Simulation summary

* Sb$_2$Te$_3$, isolated sheet, uniaxial ΔL/L$_0$ = +4% along the in-plane direction orthogonal to a shortest lattice vector: PET-OMAD-S (machine-learned potential) energy relative to the unstrained structure 2.487 meV atom⁻¹, uniaxial stress (tension positive) 0.432 N/m
* intermetallic CaZn$_2$Cu$_3$ (Cmmm, no. 65): revPBE (remark: doubtful: the k-mesh, or the interpolation on it, may be too coarse) average DOS within approximately ±0.2 eV of the Fermi level 0.458 states/eV per atom
* gallium aluminum antimonide Ga$_2$AlSb$_3$ (Imm2, no. 44), under uniaxial strain of +3% in the [100] direction, other dimensions fixed: GGA-PBE mean nearest-neighbour (NN) spacing 2.705 Å, shortest bond length from Al to its first coordination sphere 2.711 Å, maximum first-shell bond length around aluminum 2.734 Å
* intermetallic Ta$_3$NbIr$_8$ (P3m1, no. 156): GGA-PBEsol density 19.19 g/cc, mean nearest-neighbour (NN) spacing 2.618 Å, a-axis lattice constant 5.126 Å, lattice constant c 8.265 Å, average distance from the Ir site to its 6 nearest neighbors 2.563 Å
* magnesium oxide MgO (Fm$\bar{3}$m, no. 225), (111) in-plane biaxial strain of -2.4%: GW (G0W0@PBE) computed smallest direct gap 7.282 eV; vs experiment: unstrained MgO (Fm-3m): band gap = 7.83 eV
* tungsten molybdenum oxide W$_2$MoO$_9$ (P4/mmm, no. 123), pressurized to 2.5 GPa: GGA-PBE computed E$_{gap}$ 0.0 eV
* strontium cadmium iron oxide Sr$_3$CdFe$_2$O$_6$ (C2/m, no. 12), +1.6% (100) biaxial strain, out-of-plane dimension fixed: GGA-PBE (remark: doubtful) average DOS within approximately ±0.4 eV of the Fermi level 0.319 states/eV per atom, degree of spin polarisation around E$_F$ -53.69 %
* InGaBSb$_3$ (Cm, no. 8), ε_[010] = +1%, uniaxial: GGA-PBE a-axis lattice constant 22.76 Å, lattice constant b 4.239 Å, lattice constant c 6.886 Å, density 5.604 g/cc, mean nearest-neighbour (NN) spacing 2.520 Å, shortest bond length from In to its first coordination sphere 2.776 Å
* cadmium phosphide CdP$_4$ (P2$_1$/c, no. 14), ε_[001] = +2.25%, uniaxial: r²SCAN (remark: doubtful: it includes the strain energy of another functional's geometry) energy relative to the unstrained structure 1.286 meV atom⁻¹
* CsCl-type SiRu (Pm$\bar{3}$m, no. 221): GGA-PBE cell volume per atom 13 Å³ per atom
* Au2CuSn (Pmm2): r²SCAN+rVV10 (remark: doubtful: it includes the strain energy of another functional's geometry) heat of formation 0.0 eV atom⁻¹
* YPS$_4$ (I$\bar{4}$, no. 82): HSE03 computed E$_{gap}$ 2.6 eV
* cadmium beryllium nitride CdBe$_2$N$_2$ (P$\bar{3}$m1, no. 164): GGA-PBEsol elastic tensor component C$_{13}$ 119.4 GPa, elastic tensor component C$_{33}$ 334.0 GPa, elastic tensor component C$_{44}$ 40.87 GPa, ν (Hill average) 0.325, polycrystalline longitudinal elastic wave velocity v$_l$ 6.934 km/s, aggregate shear-wave velocity V$_S$ 3.530 km/s
* LiNbO3-type MnTiO$_3$: GGA-PBE a-axis lattice constant 5.189 Å, lattice constant c 14.02 Å, density 4.594 g/cc, mean nearest-neighbour (NN) spacing 1.925 Å; vs experiment: a = 5.205, c = 13.7 Å, density = 4.68 g/cm³ (LiNbO3 structure (MnTiO3-II))
* alpha-AgGaO2 (R-3m): GGA-PBEsol lowest zone-centre optic mode frequency (negative when imaginary) 84.19 1/cm
* RhCu3 (R-3m), on the lattice of NiCu3: RPBE average DOS within approximately ±0.2 eV of the Fermi level 0.634 states/eV per atom, mean magnitude of the group velocity on the Fermi surface 4.481 10⁵ m/s
* GeZrO$_4$ (P2$_1$/c, no. 14): GGA-PBEsol reciprocal of the direction-averaged inverse hole effective mass 1.923 m0
* titanium tantalum niobium oxide TiTa$_2$NbO$_8$ (Immm, no. 71): GGA-PBEsol cell volume per atom 11 Å³ per atom
* titanium sulfide TiS$_2$ (P$\bar{3}$m1, no. 164), ε_[1$\bar{1}$00] = -1.2%, uniaxial: LDA computed E$_{gap}$ 0.0 eV; vs experiment: unstrained TiS2 (1T, P-3m1): band gap = 0.17 eV
* lutetium tantalum niobium oxide Lu$_2$TaNbO$_8$ (P2, no. 3): MACE-MPA-0 (machine-learned potential) (remark: without LO-TO splitting) top zone-centre optical mode 777 1/cm
* otavite (CdCO$_3$) (R$\bar{3}$c, no. 167): GGA-PBE computed smallest direct gap 3.579 eV
* Sb$_2$PCl (P3m1, no. 156): GGA-PBEsol cell volume per atom 25 Å³ per atom
* Ga2NP (P3m1): r²SCAN heat of formation -0.3 eV atom⁻¹
* intermetallic BaHfZn$_2$ (P4/mmm, no. 123), ε_[110] = -1%, uniaxial: SevenNet-l3i5 (machine-learned potential) (remark: doubtful: it relaxed to a cell whose proportions differ from the given one's by over 8%; without LO-TO splitting) top zone-centre optical mode 161 1/cm